Calculated properties

LDA predicts that the rhombohedral In₂Ga₂AlP₅ (112̄0) surface (R3m) (7.9-Å-thick slab) has a calculated E_gap of 1.21 eV. PBE gives orthorhombic ordered MoAs₀.₅P₀.₅ (Pmn2₁) a calculated E_gap of 0.00 eV. BLYP predicts that the monoclinic ordered Sc₀.₅Al₀.₅N (0 1 0) surface (C2/m) (7.6-Å-thick slab) has a calculated E_gap of 0.71 eV. HSE06@PBE predicts that the rhombohedral Cs₂HF (112̄0) surface (R3̄m) (8.8-Å-thick slab) has a calculated E_gap of 3.12 eV. LDA gives the (11-20) surface of CoNi2Si6 (P-3m1) (3.8 Å film) a calculated E_gap of 0.00 eV. PBE0@PBE predicts that a 2D sheet of orthorhombic MoO₃ (1-layer) has a calculated E_gap of 3.92 eV. In the lab, bulk MoO3 (Pnma) shows a band gap of 2.9 eV. PBE gives IrSbTe (Pca21) a calculated E_gap of 0.50 eV. HSE06 gives trigonal Sr₂PH (P3m1) a calculated E_gap of 2.20 eV. PW91 predicts that cubic BaZrO₃ has a calculated E_gap of 3.06 eV. In experiments on it, the band gap is 4.74 eV (cubic perovskite, UV-visible transmittance). PBE predicts that the (001) surface of Sr2MnO4 (I4/mmm) (6.3 Å film) (remark: not the ground state) has a calculated E_gap of 0.00 eV. PBE gives IrCo4 (C2/m) a calculated E_gap of 0.00 eV. r²SCAN gives the tetragonal PaC₂ (0 0 1) surface (I4/mmm) (9.1-Å-thick slab) a calculated E_gap of 0.00 eV. PBEsol gives the hexagonal Ca₂Y₂CAs₂ (112̄0) surface (P6̄m2) (10.4-Å-thick slab) a calculated E_gap of 0.00 eV. HSE06@PBE gives the β-NaFeO2-type MgSiN₂ (0 1 0) surface (9.7-Å-thick slab) a calculated E_gap of 4.15 eV. As measured, bulk MgSiN2 (Pna21) has a band gap of 5.6 eV (X-ray emission and absorption). SCAN gives the (100) surface of Si3Ge2Sn (Imm2) (4.1 Å film, hydrogen-capped) a calculated E_gap of 1.76 eV. LAK predicts that monoclinic HfNbZr₄Ti₂Si₈ (Pm) has a calculated E_gap of 0.00 eV. HSE06@PBE gives monoclinic Cs₂Sn₄Cl₅Br₅ (Cm) a calculated E_gap of 3.80 eV. PBE+D3(BJ) gives monoclinic AlGaZnO₄ (Cm) a calculated E_gap of 1.92 eV. PBE predicts that InGa3N4 (P-43m) has a calculated E_gap of 1.10 eV. In the lab, InGa3N4 (alloy, P63mc) shows a band gap of 2.55 eV (film, 105 nm, 295 K, optical transmission). HSE06@PBE predicts that monoclinic ordered Cd₀.₅Zn₀.₅Cl₂ (C2/m) has a calculated E_gap of 4.95 eV. PBE0@PBE predicts that a 2D sheet of rhombohedral SnZnSe₂ (R3m) (1-layer) has a calculated E_gap of 2.78 eV. rev-vdW-DF2 gives a sheet of MoSeTe (P63mc) (2 layers) (remark: doubtful) a calculated E_gap of 0.71 eV. PBEsol predicts that the (010) surface of In2GaAl2P5 (Cm) (4.0 Å film) has a calculated E_gap of 1.91 eV. SCAN predicts that monoclinic Sn₂AuAg₄In₅ (Cm) has a calculated E_gap of 0.00 eV. LDA predicts that the hcp Mg (0001) surface (P6₃/mmc) (7.7-Å-thick slab) has a calculated E_gap of 0.00 eV. Measurements on bulk Mg (P63/mmc) find a band gap of 0 eV (a metal, no gap). PBEsol predicts that monoclinic ScInGa₃AlN₆ (Cm) has a calculated E_gap of 1.67 eV. HSE06@PBE predicts that the tetragonal GaAl₂PAs₂ (1 0 0) surface (I4̄m2) (8.0-Å-thick slab) has a calculated E_gap of 1.83 eV. PBE+D3(BJ) gives monoclinic In₃AlGa₂S₂Se₄ (Cm) a calculated E_gap of 0.73 eV. SCAN gives HgIn2S4 (Fd-3m) a calculated E_gap of 0.70 eV. Experiment gives HgIn2S4 (Fd-3m) a band gap of 1.64 eV (300 K, optical transmission). HSE06@PBE predicts that GaBAl6N8 (Pm) has a calculated E_gap of 5.14 eV. r2SCAN+rVV10 predicts that B20 NiSi (P213) has a calculated E_gap of 0.00 eV. Measurements on NiSi (Pnma) find a band gap of 0 eV (a metal, no gap). PBE gives the (001) surface of rock-salt CaSe (Fm-3m) (14.9 Å film) a calculated E_gap of 2.18 eV. Experimentally, bulk CaSe (NaCl type, Fm-3m) has a band gap of 3.85 eV (single crystal, 2 K, indirect, X conduction band to Γ valence band).